First-principles data

At the a learned potential, on a structure that the potential relaxed and DFT didn't level, B₂Mo₂Re₅Si (P4/mbm, no. 127) shows a volume after relaxation with a machine-learning interatomic potential instead of DFT of 12.68 Å³/atom, an energy of formation ΔEf from a machine-learned interatomic potential at the geometry optimized with that potential rather than DFT of -0.179 eV/atom and a ΔE_MLIP vs. competing phases (MLIP-relaxed, not DFT-relaxed) of 85 meV per atom. At the a learned potential, on a structure that the potential relaxed and DFT didn't level, B₃HgLiO₆ (P2₁/c, no. 14) shows a volume after relaxation with a machine-learning interatomic potential instead of DFT of 10.81 Å³/atom, an energy of formation ΔEf from a machine-learned interatomic potential at the geometry optimized with that potential rather than DFT of -2.210 eV/atom and a ΔE_MLIP vs. competing phases (MLIP-relaxed, not DFT-relaxed) of 107 meV per atom. According to a learned potential, on a structure that the potential relaxed and DFT didn't, AuLa₂Rh₂ (P4/mbm, no. 127) has a volume after relaxation with a machine-learning interatomic potential instead of DFT of 21.80 Å³/atom, an energy of formation ΔEf from a machine-learned interatomic potential at the geometry optimized with that potential rather than DFT of -0.686 eV/atom and a ΔE_MLIP vs. competing phases (MLIP-relaxed, not DFT-relaxed) of 34 meV per atom. Experimentally, BeP2O6 (P21/c) has a volume of 11.51 Å³/atom (diffraction). At the a learned potential, on a structure that the potential relaxed and DFT didn't level, beryllium metaphosphate (I4₁/a, no. 88) shows a volume after relaxation with a machine-learning interatomic potential instead of DFT of 14.18 Å³/atom, an energy of formation ΔEf from a machine-learned interatomic potential at the geometry optimized with that potential rather than DFT of -2.612 eV/atom and a ΔE_MLIP vs. competing phases (MLIP-relaxed, not DFT-relaxed) of 35 meV per atom.